First-principles data

PET-OMAD-S (machine-learned potential) predicts that VAu2 (C2/m) has a volume of 16 Å³/atom. Experimentally, VAu2 (Cmcm) has a volume of 15.93 Å³/atom (diffraction).
MACE-MPA-0 (machine-learned potential) gives LaFeAl3 (Pm-3m) a volume of 19 Å³/atom.
DFT-PBEsol gives In2Ga2P2AsSb (C2) (3 + 3 superlattice) a volume of 25 Å³/atom.
DFT-PBEsol gives SrNiRuSiGe (Imm2) (3/3 superlattice) a volume of 17 Å³/atom.
MACE-MPA-0 (machine-learned potential) gives NbWIr6 (P-3m1) (2/2 superlattice) a volume of 15 Å³/atom.
DFT-PBEsol predicts that HfZrNi2Si2Ge2 (Pm) (2 + 2 superlattice) has a volume of 15 Å³/atom.
DFT-PBEsol predicts that MnIr5 (Cmmm) has a volume of 14 Å³/atom.
DFT-r2SCAN gives TaNbB3 (Amm2) (1 + 1 superlattice) a volume of 10 Å³/atom.
DFT-HSE06 gives TaNb (R-3m) a volume of 18 Å³/atom.
DFT-PBEsol predicts that TaCo2 (Fd-3m) has a volume of 12 Å³/atom. In the lab, it shows a volume of 12.59 Å³/atom (diffraction).
MACE-MPA-0 (machine-learned potential) gives Co2V2Se3S3 (Pm) (1 + 1 superlattice) a volume of 17 Å³/atom.
DFT-r2SCAN gives Mg2ScN (R-3m) a volume of 18 Å³/atom.
DFT-PBEsol predicts that Ba2CrWNi2As4 (C222) (1/1 superlattice) has a volume of 21 Å³/atom.
DFT-HSE06 predicts that CaIrPtGe2 (P4/nmm) has a volume of 18 Å³/atom.
DFT-PBEsol gives Sr2CeZrN4 (P2/c) (2 + 2 superlattice) a volume of 15 Å³/atom.
DFT-r2SCAN predicts that BaSr2Mg (P4mm) has a volume of 49 Å³/atom.
TPSS predicts that LaGaTe2 (Pmn21) has a volume of 30 Å³/atom.
CHGNet 0.3.0 (machine-learned potential) predicts that zinc-blende mercury selenide has a volume of 31 Å³/atom. Experimentally, it has a volume of 28.15 Å³/atom (diffraction).
DFT-r2SCAN predicts that ZnHgAs2P2 (P2221) (2/2 superlattice) has a volume of 22 Å³/atom.
DFT-r2SCAN gives Ir2Pb3 (P-3m1) a volume of 22 Å³/atom.
PET-OMat-S (machine-learned potential) predicts that AgAuZnGeTe4 (P2) (2/2 superlattice) has a volume of 31 Å³/atom.
DFT-PBEsol predicts that NbAs2 (C2/m) has a volume of 18 Å³/atom. Measurements on NbAs2 (C2/m) find a volume of 18.01 Å³/atom (295 K, diffraction).
BEEF-vdW predicts that MnPdAl2 (P4/mmm) has a volume of 14 Å³/atom.
DFT-HSE06 gives AlGaS2Te (Imm2) (1/1 superlattice) (remark: doubtful: two programs disagree under PBEsol) a volume of 26 Å³/atom.
DFT-r2SCAN gives VSnO4 (P-421m) (2/2 superlattice) a volume of 11 Å³/atom.
DFT-r2SCAN predicts that Ca2LiCdGa6 (P-4m2) (1/1 superlattice) has a volume of 20 Å³/atom.
DFT-PBEsol predicts that Ni3Sb (P63/mmc) has a volume of 12 Å³/atom. In the lab, Ni3Sb (Pmmn) shows a volume of 13.02 Å³/atom (diffraction).
MACE-MPA-0 (machine-learned potential) gives RhAl2Cu2 (P4/m) (1/1 superlattice) (remark: doubtful: it relaxed to a cell whose proportions differ from the given one's by over 8%) a volume of 13 Å³/atom.
SevenNet-0 (machine-learned potential) predicts that V3Cr3Sn2 (R32) (1/1 superlattice) has a volume of 14 Å³/atom.
DFT-r2SCAN predicts that IrIn2Sn2 (Aea2) (1/1 superlattice) (remark: doubtful) has a volume of 24 Å³/atom.
DFT-r2SCAN predicts that Ir2Sn2SeS (P-1) (4/4 superlattice) has a volume of 20 Å³/atom.
PET-OMat-S (machine-learned potential) gives ZrTiTa2V4Ge4 (Pmm2) (1/1 superlattice) a volume of 16 Å³/atom.